Simulation summary

At the r²SCAN+rVV10 level, C₇H₄CdN₄O₃ (P2₁/c) shows a theoretical Eg^dir of 3.72 eV.

At the r²SCAN+rVV10 level, Fr2YAgCl6 (Fm-3m) shows a theoretical Eg^dir of 4.62 eV, a theoretical E_gap with SO coupling of 4.31 eV and a theoretical lowest direct bandgap including spin-orbit interaction of 4.58 eV.

At the DFT (r2SCAN) level, TiMnRuSb (F4̄3m) shows a theoretical Eg^dir of 0.85 eV and a theoretical E_gap with SO coupling of 0.40 eV.

According to hybrid DFT (HSE06), KSrAsO4 (P212121) has a theoretical Eg^dir of 6.01 eV and a theoretical E_gap with SO coupling of 6.00 eV.

At the hybrid DFT (HSE06) level, Ra₂TeS (R3̄m) shows a theoretical Eg^dir of 2.82 eV, a theoretical E_gap with SO coupling of 2.32 eV and a theoretical lowest direct bandgap including spin-orbit interaction of 2.58 eV.

According to GW (G0W0 from r²SCAN), Mg2GeSiN4 (Pmn21) has a theoretical Eg^dir of 4.56 eV, a quasi-particle pole strength at the valence band top of 0.79, a renormalisation factor Z at the conduction-band minimum of 0.83, a theoretical E_gap with SO coupling of 4.56 eV and a theoretical lowest direct bandgap including spin-orbit interaction of 4.56 eV.

Measurements on Ta2NiS5 (Cmcm) find a band gap of 0.27 eV (orthorhombic layered Cmcm, single crystal, infrared spectroscopy) and a band gap of 0.3 eV (single crystal, 15 K, electronic Raman scattering). At the hybrid DFT (HSE06) level, tantalum nickel sulfide (Ta₂NiS₅) (Cmcm) shows a theoretical Eg^dir of 0.43 eV, a theoretical E_gap with SO coupling of 0.44 eV and a theoretical lowest direct bandgap including spin-orbit interaction of 0.44 eV.

At the hybrid DFT (HSE06) level, BaN₂Br₂ (P3̄m1) shows a theoretical Eg^dir of 5.45 eV, a theoretical E_gap with SO coupling of 5.33 eV and a theoretical lowest direct bandgap including spin-orbit interaction of 5.33 eV.

According to GW (G0W0 from r²SCAN), MnRh2O4 (Fd-3m) has a theoretical Eg^dir of 2.24 eV, a theoretical E_gap with SO coupling of 2.22 eV, a quasi-particle pole strength at the valence band top of 0.71 and a renormalisation factor Z at the conduction-band minimum of 0.75.

According to GW (G0W0 from r²SCAN), In₂Al₄O₉ (P3̄c1) has a theoretical Eg^dir of 6.10 eV, a quasi-particle pole strength at the valence band top of 0.80, a renormalisation factor Z at the conduction-band minimum of 0.85, a theoretical E_gap with SO coupling of 6.10 eV and a theoretical lowest direct bandgap including spin-orbit interaction of 6.10 eV.

According to hybrid DFT (HSE06), K₃Cu₂NiF₉ (P3̄m1) has a theoretical Eg^dir of 3.11 eV.

According to hybrid DFT (HSE06), MgVBO₄ (Cmcm) has a theoretical Eg^dir of 3.34 eV.

According to hybrid DFT (HSE06), CsInAl2Br8 (R-3) has a theoretical Eg^dir of 4.45 eV and a theoretical E_gap with SO coupling of 4.37 eV.

According to hybrid DFT (HSE06), barium copper niobate (Ba₃CuNb₂O₉) (C2/m) has a theoretical Eg^dir of 3.62 eV.

At the hybrid DFT (HSE06) level, InGaUBr6 (P-31c) shows a theoretical Eg^dir of 2.00 eV.

According to hybrid DFT (HSE06), Mg₄MnSe₅ (I4̄) has a theoretical Eg^dir of 3.35 eV.

At the hybrid DFT (HSE06) level, Sr₂AgBiO₆ (P2₁/c) shows a theoretical Eg^dir of 2.52 eV, a theoretical E_gap with SO coupling of 2.43 eV and a theoretical lowest direct bandgap including spin-orbit interaction of 2.52 eV.

According to DFT (r2SCAN), Sc3AlC3 (Pnma) has a theoretical Eg^dir of 0.28 eV.

At the DFT (r2SCAN) level, Li₃Ca₂TaS₆ (C2/m) shows a theoretical Eg^dir of 2.01 eV and a theoretical E_gap with SO coupling of 1.63 eV.

According to hybrid DFT (HSE06), K3LuAs2 (Ibam) has a theoretical Eg^dir of 1.51 eV and a theoretical E_gap with SO coupling of 1.50 eV.

At the hybrid DFT (HSE06) level, Ba6PuO8 (Fm-3m) shows a theoretical Eg^dir of 3.22 eV.

At the hybrid DFT (HSE06) level, Li₂Sc₂TiS₆ (C2/m) shows a theoretical Eg^dir of 2.21 eV and a theoretical E_gap with SO coupling of 1.71 eV.

According to hybrid DFT (HSE06), Cu6PaO8Cl (Fm-3m) has a theoretical Eg^dir of 3.31 eV and a theoretical E_gap with SO coupling of 3.09 eV.

According to r²SCAN+rVV10, C₁₄H₁₃N₅O₂S (P1̄) has a theoretical Eg^dir of 1.58 eV.